DFT results

Q: What does GGA-PBEsol give for hcp Cd?
A: The calculated density is 8.851 g/cm^3, the average nearest-neighbor distance is 2.937 Å, the cell parameter a is 2.937 Å, the cell length c is 5.647 Å and the ⟨d_NN⟩ (Cd site, 12-fold coordination) is 3.115 Å.
When it is measured, the density is 8650 kg/m³, or 8.65 g/cm³ (hcp, 293 K) and a = 2.979, c = 5.618 Å (HCP).

Q: What does PET-OMat-S (machine-learned potential) give for orthorhombic CSi3 (space group #63)?
A: The V/N is 15.0 Å^3/atom.

Task: estimate the LDA result for Sc2CuS3Se (space group P-6m2).
Answer: magnetic moment per atom 0.00 μB per atom

Task: estimate the GGA-PBE result for tetragonal TiNbC2 (space group #123).
Answer: Θ_D (elastic) 854.8 K

Task: estimate the GGA-PBE result for MgH2MoO5 (space group P-1) (+1% uniaxial strain along [001]).
Answer: cell parameter a 5.737 Å, b lattice parameter 5.852 Å, cell length c 7.068 Å, calculated density 3.031 g/cm^3, average nearest-neighbor distance 1.544 Å and shortest center-to-vertex distance in the Mg coordination polyhedron 2.078 Å
In the lab, MgH2MoO5 (P-1) shows a = 5.662, b = 5.861, c = 6.869 Å (diffraction, on the paper's own axes).

Task: estimate the GGA-PBE result for tetragonal Co4V4Ge7 (space group #139).
Answer: V/N 13.4 Å^3/atom

Q: What does GGA-PBE give for monoclinic TaSi3C2Ge2 (space group #6) (ε_[100] = -0.8%, uniaxial)?
A: The cell parameter a is 5.088 Å, the b lattice parameter is 3.002 Å, the cell length c is 7.636 Å, the calculated density is 6.186 g/cm^3, the average nearest-neighbor distance is 2.053 Å and the shortest center-to-vertex distance in the C coordination polyhedron is 1.806 Å.

Q: What does SCAN give for trigonal ZrTi2N3 (space group #164)?
A: The formation enthalpy is -1.94 eV atom⁻¹.

Q: What does PET-OMAD-S (machine-learned potential) give for cubic TaNb3 (space group #225) (biaxially strained by +2% in the (001) plane)?
A: The V/N is 17.8 Å^3/atom.

Task: estimate the rev-vdW-DF2 result for monoclinic Nb2TaPdSi4 (space group #6).
Answer: formation enthalpy -0.36 eV atom⁻¹

Q: What does PET-OMat-S (machine-learned potential) give for rhombohedral Cu2ClI (space group #166) (remark: without LO-TO splitting)?
A: The maximum zone-center phonon frequency (no LO-TO splitting) is 171 cm^-1.

Q: What does PBE+D3 give for trigonal Ga4TeSeS2 (space group #156)?
A: The formation enthalpy is -0.55 eV atom⁻¹.

Q: What does PBE+D3(BJ) give for trigonal Sn2S3Se (space group #156)?
A: The orientationally averaged effective hole mass (harmonic average) is 0.558 m_0.

Task: estimate the GGA-PBE result for Heusler Ni2MnSn (space group #225).
Answer: formation enthalpy -0.18 eV atom⁻¹
As measured, it has a formation enthalpy of -118.8 kJ/mol, or -0.3078 eV/atom (298 K, direct reaction calorimetry).

Q: What does MACE-MPA-0 (machine-learned potential) give for osbornite (TiN)?
A: The modulus of rigidity (Hill average) is 163.9 GPa, the polycrystalline Young's modulus (Hill) is 401.4 GPa, the second-order elastic constant C11 is 542.7 GPa, the second-order elastic constant C12 is 92.25 GPa and the second-order elastic constant C44 is 132.3 GPa.
Measurements on it find a shear modulus of 210 GPa (polycrystal, 298 K), a Young's modulus of 350 GPa, a C11 of 625 GPa (cubic), a C12 of 165 GPa (cubic) and a C44 of 163 GPa (cubic).

Task: estimate the GGA-PBEsol result for PbSrHf2O6 (space group P4/mmm) (on the lattice of BaSrHf2O6).
Answer: average nearest-neighbor distance 2.238 Å and ⟨d_NN⟩ (Pb site, 12-fold coordination) 2.949 Å

Q: What does GGA-PBEsol give for trigonal Mo4Cr4CN7 (space group #156) (remark: doubtful)?
A: The density of states within about 0.4 eV of the Fermi energy is 0.582 states/eV per atom.

Q: What does optB86b-vdW+U give for rhombohedral Zn2SSe (space group #160)?
A: The orientationally averaged effective hole mass (harmonic average) is 0.336 m_0.

Q: What does GGA-PBE give for a 2D form of PTeAsSe2 (uniaxial strain of +6% in the sheet plane, transverse to the shortest primitive vector)?
A: The energy difference ΔE with respect to the unstrained lattice is 4.888 meV atom⁻¹ and the 2D uniaxial stress σ (positive in tension) is 0.568 N/m.

Task: estimate the PBE+D3(BJ) result for trigonal Te (space group P3121).
Answer: K_0 39 GPa
In the lab, it shows a bulk modulus of 22 GPa (trigonal).

Task: estimate the HSE06@PBE result for ferroelectric LiNbO3 (space group R3c) (started as Cc).
Answer: calculated band gap 5.46 eV
Experiment gives it a band gap of 4.2 eV (trigonal, single crystal).

Q: What does PBE+D3(BJ) give for monoclinic AlCl3 (space group #12) (biaxially strained by -1.2% in the (001) plane) (remark: without LO-TO splitting)?
A: The maximum zone-center phonon frequency (no LO-TO splitting) is 450 cm^-1.

Q: What does WC give for trigonal MgZnO2 (space group #156) (biaxially strained by +2% in the (0001) plane)?
A: The calculated band gap is 1.69 eV.
Experiment gives Mg0.5Zn0.5O (alloy) a band gap of 4.5 eV (film, metastable solid solution).

Q: What does GGA-PBE give for TiTaCSi (space group R3m) (at 3 GPa)?
A: The V/N is 13.4 Å^3/atom.

Q: What does HSE give for a 2D form of PbPS3?
A: The calculated band gap is 2.85 eV.

Q: What does GGA-PBEsol give for fcc Ni (without spin polarization) (remark: doubtful: it includes the strain energy of another functional's geometry)?
A: The relative energy E_rel (FM-initialized state taken as zero) is 48.74 meV per Ni atom.

Task: estimate the PBE0 result for PbHf2SiO8 (space group Pm).
Answer: calculated min. direct gap 3.745 eV

Q: What does GGA-PBE give for Nb4FeGe (space group P4/mcc)?
A: The formation enthalpy is -0.21 eV atom⁻¹.

Q: What does GGA-PBEsol give for cubic LiRuSc2 (space group #225)?
A: The calculated density is 4.885 g/cm^3, the average nearest-neighbor distance is 2.796 Å, the cell parameter a is 6.456 Å and the ⟨d_NN⟩ (Ru site, 8-fold coordination) is 2.796 Å.

Q: What does r²SCAN give for tetragonal Cd4SeS3 (space group #123) (remark: doubtful: it includes the strain energy of another functional's geometry)?
A: The formation enthalpy is -0.71 eV atom⁻¹.

Q: What does GGA-PBEsol give for rhombohedral Ge3Si3N8 (space group #146)?
A: The frequency of the lowest Γ-point optical mode (negative values denote imaginary frequencies) is 171.4 cm^-1, the average high-frequency dielectric constant is 5.175, the n_avg (long-wavelength limit, mean over directions) is 2.275 and the double refraction (n_e − n_o) is 0.011.

Task: estimate the PBE+D3(BJ) result for hexagonal WMoSe4 (space group #187) (under biaxial strain of +1.5% in the (0001) plane, other dimensions fixed).
Answer: average nearest-neighbor distance 2.542 Å, shortest center-to-vertex distance in the Mo coordination polyhedron 2.539 Å and longest center-to-vertex distance in the Mo coordination polyhedron 2.539 Å